DFT results

| crystal | space group | system | method | remark | result | lab value |
|---|---|---|---|---|---|---|
| Co3 W1 | R-3m, No. 166 | - | SevenNet-l3i5 (machine-learned potential) | - | volume 11.6 Å³/atom | Co3 W1 (P63/mmc): volume 11.69 Å³/atom (diffraction) |
| C1 In1 Mn1 Ti1 | P6₃mc, No. 186 | - | HSE03 | - | density of states within about 0.2 eV of the Fermi level 0.318 states/eV per atom; spin polarisation near the Fermi level -42.79 %; largest spin moment on one atom 3.851 μB | - |
| C1 F1 O3 Rb1 Zn1 | P-6m2, No. 187 | - | PBEsol | - | theoretical smallest direct gap 0.995 eV | - |
| O4 Rb4 Si1 | P-1, No. 2 | -3% uniaxial strain along [100] | r2SCAN | - | longest distance from Rb to its first shell of neighbours 3.079 Å; mean transverse strain 0.892 % | - |
| Ga1 Li8 | I4/mmm, No. 139 | - | r2SCAN | doubtful | density of states within about 0.2 eV of the Fermi level 0.370 states/eV per atom | - |
| C1 Ho2 N2 O2 | P-3m1, No. 164 | at 5 GPa | CAM-B3LYP | - | largest spin moment on one atom 3.933 μB | - |
| Mg4 P2 Pb1 Sb2 | P4/mmm, No. 123 | on the lattice of Mg4PbP2As2 | r2SCAN | - | mean distance to the nearest neighbour 2.609 Å; mean distance from the Sb site to its first shell of neighbours 2.943 Å | - |
| Al1 Ir1 Ta1 Tc1 | P-43m, No. 215 | - | PBEsol+DMFT | - | theoretical band gap 0.00 eV | - |
| HfTi2Si3 | C2/c | - | HSE06 | - | theoretical band gap 0.00 eV | - |
| Pd3 Se2 | Cmcm, No. 63 | - | PET-OMat-S (machine-learned potential) | - | shear modulus (Hill average) 27.40 GPa; Young's modulus (Hill average) 76.07 GPa; Poisson's ratio (Hill average) 0.388; longitudinal speed of sound in a polycrystal 4.077 km/s; transverse speed of sound in a polycrystal 1.743 km/s; elastic Debye temperature 225.6 K | - |
| In1 Mn2 N1 Ru1 | P4/mmm, No. 123 | - | LDA | - | density of states within about 0.2 eV of the Fermi level 0.763 states/eV per atom; spin polarisation near the Fermi level -25.67 %; largest spin moment on one atom 1.267 μB; magnetocrystalline anisotropy (positive for an easy axis) 0.070 meV/atom; magnetocrystalline anisotropy per volume (positive for an easy axis) 0.961 MJ/m³; orbital moment of the most magnetic element 0.025 μB | - |
| paraelectric BaAl₂O₄ | - | -1.2% uniaxial strain along [0001] | B3PW91 | - | theoretical smallest direct gap 6.113 eV | BaAl2O4 (P63): optical gap 6.5 eV (roughly, at 10 K, by ultraviolet excitation spectroscopy, on a powder) |
| Ag4Cd2Sn2SOTe6 | Cm | - | MACE-MPA-0 (machine-learned potential) | - | bulk modulus 36 GPa | - |
| Au1 Ni2 Pt2 Sc1 | Imm2, No. 44 | - | AM05 | - | density of states within about 0.2 eV of the Fermi level 0.854 states/eV per atom | - |
| Ge6 S2 Se1 Te3 | Pmmm, No. 47 | - | PBEsol | - | volume 23.0 Å³/atom | - |
| Rh1 Si2 V5 | P-4m2, No. 115 | - | PET-OMat-S (machine-learned potential) | - | lowest optical phonon at the zone centre (negative if imaginary) 156.6 cm⁻¹ | - |